Calculated properties

* Sc2YAlO6 (P-6m2, #187): DFT-PBEsol enthalpy of formation -3.28 eV/atom
* willemite-II Si3N4, biaxially strained by -1% in the (111) plane: GFN1-xTB (tight binding) electron effective mass m* 0.67 m₀ [experimental value: Si3N4 (amorphous): electron mass = 0.5 m_e (film, approximate value)]
* AlW7 (Cmmm, #65): GFN1-xTB (tight binding) lowest ω_opt(Γ) (< 0 if imaginary) -74.03 cm-1
* Mg4TbNi (P-62m, #189): DFT-PBE average volume per atom 21.3 Å³ per atom
* ScIn2GaO6 (R3, #146): DFT-PBEsol compression modulus 185 GPa
* CaMoO3 (Pm-3m, #221), at p = 20 GPa: DFT-r2SCAN average volume per atom 11.2 Å³ per atom [experimental value: CaMoO3 (Pnma) at ambient pressure: volume = 11.84 Å³/atom (diffraction)]
* Al2PSb (P-4m2): PBE+D3 (remark: without LO-TO splitting) highest Γ-point phonon frequency 381 cm-1
* ScAl3O6 (R3, #146): MACE-MPA-0 (machine-learned potential) (remark: without LO-TO splitting) highest Γ-point phonon frequency 704 cm-1